HSE12 predicts that hexagonal CuLaTe (P-6m2) (in the unit cell of LaPdTe) (remark: without LO-TO splitting) has an ω_max(Γ) of 164 1/cm.

In experiments on S (orthorhombic (rhombic), Fddd), the highest zone-centre phonon is 473 cm⁻¹ (polycrystal, 300 K, Raman-active Ag internal mode, Raman scattering). BEEF-vdW gives orthorhombic S (C222_1) (remark: without LO-TO splitting) an ω_max(Γ) of 488 1/cm.

SevenNet-l3i5 (machine-learned potential) predicts that CdHe2HfF6 (Fm-3m) (on the lattice of CdHe2TiF6) (remark: without LO-TO splitting) has an ω_max(Γ) of 722 1/cm.

GGA-PBEsol gives monoclinic AlNbO4 (P2/c) (remark: without LO-TO splitting) an ω_max(Γ) of 828 1/cm.

LDA predicts that cubic OSc3W (Pm-3m) (remark: without LO-TO splitting) has an ω_max(Γ) of 491 1/cm.

Experimentally, OZn (P63mc) has a highest zone-centre phonon of 552 cm⁻¹ (the silent B1 mode, at 10 K, by inelastic neutron scattering, on a single crystal). MACE-MPA-0 (machine-learned potential) gives OZn (ε_biax = -2.4% in the (10-10) plane) (remark: without LO-TO splitting) an ω_max(Γ) of 515 1/cm.

PET-OMat-S (machine-learned potential) gives Zr3Ru (Immm) (remark: without LO-TO splitting) an ω_max(Γ) of 220 1/cm.

LDA predicts that Cu2SnCl6 (R-3) (remark: without LO-TO splitting) has an ω_max(Γ) of 299 1/cm.

r2SCAN+D3(BJ)-ATM gives tetragonal FrGaO2 (I-42d) (remark: without LO-TO splitting) an ω_max(Γ) of 828 1/cm.

GGA-PBEsol predicts that tetragonal CuNa2O2Rb (I4/mmm) (remark: without LO-TO splitting) has an ω_max(Γ) of 625 1/cm.

r2SCAN+rVV10 gives orthorhombic HgPbS2 (Amm2) (remark: without LO-TO splitting) an ω_max(Γ) of 253 1/cm.

PET-OMAD-S (machine-learned potential) gives tetragonal GeHfO4 (P-42_1m) (remark: without LO-TO splitting) an ω_max(Γ) of 799 1/cm.

GGA-PBEsol predicts that tetragonal AuMoPt2 (P4/mmm) (in the unit cell of MoPt2Cu) (remark: without LO-TO splitting) has an ω_max(Γ) of 280 1/cm.

LDA gives hexagonal BMg3N3 (P6_3/m) (remark: without LO-TO splitting) an ω_max(Γ) of 1035 1/cm.

Experimentally, unstrained CuLaO2 (3-layer polytype, R-3m) has a highest zone-centre phonon of 652 cm⁻¹ (powder, Raman). rev-vdW-DF2 gives 3R-CuLaO2 ((0001) in-plane biaxial strain of +2.4%, no out-of-plane cell relaxation) (remark: without LO-TO splitting) an ω_max(Γ) of 601 1/cm.

HSE gives orthorhombic C2CoLu (Amm2) (+1.5% shear, axes [001] and [010]) (remark: doubtful: the differences between the cells may be largely numerical noise or rounding; without LO-TO splitting) an ω_max(Γ) of 1384 1/cm.